DFT results

As measured, NdAl3(BO3)4 (R32) has a highest zone-centre phonon of 1367 cm⁻¹ (powder, IR absorption in KBr). monoclinic NdAl3(BO3)4 in C2/c was studied in r2SCAN meta-GGA (remark: without LO-TO splitting), where its highest phonon wavenumber at q = 0 (without LO–TO splitting) equals 1410 1/cm. Within r2SCAN+rVV10, CdIn4P4S in R3m (remark: without LO-TO splitting) is found to have a highest phonon wavenumber at q = 0 (without LO–TO splitting) of 335 1/cm. Within r2SCAN meta-GGA, Lu2WO6 in P212121 (remark: without LO-TO splitting) is found to have a highest phonon wavenumber at q = 0 (without LO–TO splitting) of 847 1/cm. Cs3(BH4)(B12H12) in P23 was studied in r2SCAN meta-GGA (remark: has imaginary modes; without LO-TO splitting), where its highest phonon wavenumber at q = 0 (without LO–TO splitting) equals 2646 1/cm. Within r2SCAN meta-GGA, CsGaUO2(PO4)2 in P-1 (remark: without LO-TO splitting) is found to have a highest phonon wavenumber at q = 0 (without LO–TO splitting) of 1163 1/cm. Within r2SCAN+U+rVV10, NH4WCl6 in C2/c (remark: has imaginary modes; without LO-TO splitting) is found to have a highest phonon wavenumber at q = 0 (without LO–TO splitting) of 3449 1/cm. Mn2Ta2O7 in C2/m was studied in r2SCAN+U (remark: without LO-TO splitting), where its highest phonon wavenumber at q = 0 (without LO–TO splitting) equals 926 1/cm. Within r2SCAN meta-GGA, La2Ti4O11 in C2/c (remark: without LO-TO splitting) is found to have a highest phonon wavenumber at q = 0 (without LO–TO splitting) of 813 1/cm. Within r2SCAN meta-GGA, Cu3CrS4 in P-43m (remark: without LO-TO splitting) is found to have a highest phonon wavenumber at q = 0 (without LO–TO splitting) of 428 1/cm. Sr4Y2Cu4Fe2O15 in Fmmm was studied in r2SCAN+U (remark: has imaginary modes; without LO-TO splitting), where its highest phonon wavenumber at q = 0 (without LO–TO splitting) equals 754 1/cm. Zn3As2O6 in Pbam was studied in r2SCAN meta-GGA (remark: without LO-TO splitting), where its highest phonon wavenumber at q = 0 (without LO–TO splitting) equals 801 1/cm. Mn6O7F5 in Cm was studied in r2SCAN+U (remark: without LO-TO splitting), where its highest phonon wavenumber at q = 0 (without LO–TO splitting) equals 751 1/cm. Cs2SeBr4Cl2 in I4/mmm was studied in r2SCAN+rVV10 (remark: without LO-TO splitting), where its highest phonon wavenumber at q = 0 (without LO–TO splitting) equals 247 1/cm. Within r2SCAN meta-GGA, Sr2NdCu2NbO8 in I4/mcm (remark: has imaginary modes; without LO-TO splitting) is found to have a highest phonon wavenumber at q = 0 (without LO–TO splitting) of 851 1/cm. Within r2SCAN+U, MgNiP2O7 in P-1 (remark: without LO-TO splitting) is found to have a highest phonon wavenumber at q = 0 (without LO–TO splitting) of 1174 1/cm. TaWO5 in C2/c was studied in r2SCAN+U (remark: has imaginary modes; without LO-TO splitting), where its highest phonon wavenumber at q = 0 (without LO–TO splitting) equals 956 1/cm. BiCuSnS4 in Imma was studied in r2SCAN meta-GGA (remark: without LO-TO splitting), where its highest phonon wavenumber at q = 0 (without LO–TO splitting) equals 331 1/cm. InSnTe in R-3m was studied in r2SCAN+rVV10 (remark: Its ground state's k-mesh showed a far wider gap than its calculated bands have, so these runs had an insulator's smearing and k-points, and their numbers may be far off; without LO-TO splitting), where its highest phonon wavenumber at q = 0 (without LO–TO splitting) equals 203 1/cm. Rb4PbBr6 in R-3c was studied in r2SCAN+rVV10 (remark: without LO-TO splitting), where its highest phonon wavenumber at q = 0 (without LO–TO splitting) equals 134 1/cm. Ag6SnTe4 in Fmm2 was studied in r2SCAN+rVV10 (remark: without LO-TO splitting), where its highest phonon wavenumber at q = 0 (without LO–TO splitting) equals 160 1/cm. zircon-type PrCrO4 was studied in r2SCAN+U (remark: has imaginary modes; without LO-TO splitting), where its highest phonon wavenumber at q = 0 (without LO–TO splitting) equals 879 1/cm. UNCl in P4/nmm was studied in r2SCAN+U (remark: without LO-TO splitting), where its highest phonon wavenumber at q = 0 (without LO–TO splitting) equals 569 1/cm. In the lab, EuVO4 (I41/amd) shows a highest zone-centre phonon of 878 cm⁻¹ (at 77 K, by Raman scattering, on a single crystal). zircon-type EuVO4 was studied in r2SCAN meta-GGA (remark: without LO-TO splitting), where its highest phonon wavenumber at q = 0 (without LO–TO splitting) equals 894 1/cm. Pr4NS3Cl3 in P63mc was studied in r2SCAN meta-GGA (remark: without LO-TO splitting), where its highest phonon wavenumber at q = 0 (without LO–TO splitting) equals 510 1/cm. C14H24FeKN8 in I4/m was studied in r2SCAN+rVV10 (remark: without LO-TO splitting), where its highest phonon wavenumber at q = 0 (without LO–TO splitting) equals 3198 1/cm. PtP2O7 in P21/c was studied in r2SCAN meta-GGA (remark: without LO-TO splitting), where its highest phonon wavenumber at q = 0 (without LO–TO splitting) equals 1203 1/cm. Within r2SCAN+rVV10, LaCuTeS in R-3m (remark: has imaginary modes; without LO-TO splitting) is found to have a highest phonon wavenumber at q = 0 (without LO–TO splitting) of 278 1/cm. Within r2SCAN meta-GGA, LaMg2MnN4 in Pmn21 (remark: without LO-TO splitting) is found to have a highest phonon wavenumber at q = 0 (without LO–TO splitting) of 783 1/cm. Experiment gives MnS (Fm-3m) a highest zone-centre phonon of 185 cm⁻¹ (rock salt, infrared reflectance). Within r2SCAN meta-GGA, alpha-MnS in Fm-3m (remark: without LO-TO splitting) is found to have a highest phonon wavenumber at q = 0 (without LO–TO splitting) of 177 1/cm. Experimentally, MoO2 (monoclinic, P21/c) has a highest zone-centre phonon of 740 cm⁻¹ (film, Raman spectroscopy). Within r2SCAN+U, MoO2 in Fm-3m (remark: without LO-TO splitting) is found to have a highest phonon wavenumber at q = 0 (without LO–TO splitting) of 607 1/cm. Within r2SCAN meta-GGA, Mg2Sc3TiS8 in R-3m (remark: has imaginary modes; without LO-TO splitting) is found to have a highest phonon wavenumber at q = 0 (without LO–TO splitting) of 369 1/cm. BaSrZnAs2 in Cmc21 was studied in r2SCAN+rVV10 (remark: without LO-TO splitting), where its highest phonon wavenumber at q = 0 (without LO–TO splitting) equals 191 1/cm.